Computed values

Al3CoLa3Sn2(10-10) slab (#189), thickness t = 12.8 Å / r²SCAN / E_vac − EF: 3.09 eV
Ba2SrMg (P4mm), (110) surface, 12.0 Å film / BEEF-vdW / E_vac − EF: 2.67 eV
CoNi5(101) slab (#123), thickness t = 7.1 Å / GGA-PBEsol / E_vac − EF: 4.73 eV
GeNi, (10-10) film, around 10 angstroms thick, outermost nickel swapped out for cobalt / DFT-LDA / E_vac − EF: 4.65 eV
YHfNi2Al4 (Amm2), (010) surface, 10.1 Å film / AM05 / E_vac − EF: 3.79 eV
MgLaIrGe2, (100) film, about 12 Å thick / HSE / E_vac − EF: 3.58 eV
Y2C electride (R-3m), (11-20) surface, 8.9 Å film / r²SCAN / E_vac − EF: 2.80 eV [measured: Y2C (R-3m): work function 2.9 eV (polycrystal, photoelectron spectroscopy)]
O2Pb(100) slab (#62), thickness t = 16.3 Å / GGA-PBEsol / E_vac − EF: 6.96 eV